At the r2SCAN+rVV10 level, monoclinic GeSbSe (C2/m, #12) shows a net magnetization of 0.00 μB/atom. At the r2SCAN level, rhombohedral ordered Sn0.2Si0.8 (R-3m, #166) shows a net magnetization of 0.00 μB/atom. At the r2SCAN, from the Fermi surface level, monoclinic SrAg6Al4Ge2O12 (C2/m, #12) shows a ⟨ωp⟩ of 3.66 eV. According to G0W0 from r2SCAN (with r2SCAN's spin-orbit coupling added), orthorhombic Sc2TeS2 (Immm, #71) has a computed min. direct gap (G0W0, incl. SOC) of 2.35 eV and a computed G₀W₀+SOC gap difference Eg(direct) − Eg(fundamental) of 0.44 eV. When Y2Ti2O5S2 (I4/mmm) is measured, the band gap is 1.9 eV (Ruddlesden-Popper type layered perovskite, tetragonal, powder, UV-vis diffuse reflectance spectroscopy). According to r2SCAN+rVV10, tetragonal Y2Ti2O5S2 (I4/mmm, #139) has a computed minimum direct band gap of 1.14 eV. According to r2SCAN, monoclinic AuO (C2/c, #15) has a net magnetization of 0.00 μB/atom. According to r2SCAN, orthorhombic MgSiAs2 (Pna21, #33) has a crystallographic density Dx of 3.57 g/cc, an E_hull (compound itself excluded from the hull) of -18 meV/atom and a cohesive energy of 3.45 eV/atom. According to r2SCAN+U, orthorhombic PbFe2O4 (Ama2, #40) has a V/N of 15.6 Å3/atom. According to r2SCAN, a (10-11) slab of hexagonal YSb (P-6m2, #187) has a surface energy of 0.83 J/m². According to HSE06, cubic MgHfF6 (Fm-3m, #225) has a BTE-calculated a-axis lattice thermal conductivity κL at T = 300 K at the HSE06 level of 3.75 W/(m K), a bb component of the lattice thermal conductivity tensor at 300 K (BTE with HSE06 force constants) of 3.75 W/(m K), a HSE06 lattice thermal conductivity κ_lat in the c direction at 300 K from the phonon Boltzmann equation of 3.75 W/(m K), a phonon MFP at 50% of cumulative κL at 300 K from the HSE06 Boltzmann transport equation of 5.5 nm, an average lattice thermal conductivity without isotope scattering at 300 K from the Boltzmann transport equation using HSE06 of 3.77 W/(m K) and a τ_4ph⁻¹/τ_tot⁻¹ for heat-carrying phonons at T = 300 K (HSE06, Boltzmann equation) of 26.9 %. At the r2SCAN level, hexagonal NaBC5 (P-6m2, #187) shows an electronic contribution to the dielectric constant from r2SCAN of 11.17. According to HSE06, Ca2CdSb2 (Pm) has a computed electronic band gap of 0.49 eV. According to Boltzmann equation in r2SCAN, monoclinic Rb5AlO4 (P21/c, #14) (temperature: 300) has a mean κ_lat at T = 300 K obtained by solving the phonon Boltzmann equation with r2SCAN force constants of 0.64 W/(m K), a smallest eigenvalue of the κL tensor at 300 K (r2SCAN-BTE) of 0.58 W/(m K), a lattice thermal conductivity anisotropy ratio κ_max/κ_min at 300 K (BTE, r2SCAN) of 1.19, a mean fractional phonon linewidth ⟨Γ/ω⟩ at T = 300 K from r²SCAN of 5.5 % and an off-diagonal share of κ_lat at 300 K with the r2SCAN meta-GGA of 43 %. At the phonons at Γ and the response to a field (r2SCAN+rVV10) level, monoclinic ordered CdSb0.75As0.25 (P21, #4) (temperature: 600, bands: hse06, carriers: electrons, doping: 19) shows an ε_static as supplied to AMSET of 29.7 and an effective polar optical phonon energy of 10 meV. According to r2SCAN, monoclinic AlGeO2N (Cc, #9) has a V/N of 9.3 Å3/atom. According to r2SCAN, hexagonal BaPb2 (P63/mmc, #194) has a crystallographic density Dx of 7.85 g/cc, an E_hull (compound itself excluded from the hull) of 38 meV/atom, a cohesive energy of 3.17 eV/atom and a DOS at the Fermi level of 0.15 per eV per atom. According to r2SCAN, a (110) slab of tetragonal Li2HfPt2Au (P4/mmm, #123) has a surface energy of 1.19 J/m². At the r2SCAN+rVV10 level, the (10-11) surface of SiSF8 (R3) shows a surface energy of 0.18 J/m². According to MPB, on r2SCAN with the gap of HSE06, monoclinic SnTa2O6 (Cm, #8) has a minimum center-to-center spacing of two waveguides at a wavelength of 532 nm of 697 nm. When CoS (P63/mmc) is measured, the formation enthalpy is -0.419 eV/atom (298 K). At the r2SCAN level, CoS (P63mc) shows an E_form of -0.49 eV/atom. At the HSE06 level, tetragonal NbNOF6 (P42cm, #101) shows a computed minimum direct band gap of 5.42 eV. According to r2SCAN, ZrVSn (I4/mmm) has a shear modulus of 57.8 GPa and an elastic modulus of 147 GPa. At the r2SCAN level, a (110) slab of orthorhombic Ge3O3N2 (Cmc21, #36) shows an IP of 6.92 eV. According to r2SCAN, trigonal ZrW2N4 (P-3m1, #164) has a crystallographic density Dx of 10.52 g/cc, a cohesive energy of 6.36 eV/atom and a DOS at the Fermi level of 0.44 per eV per atom.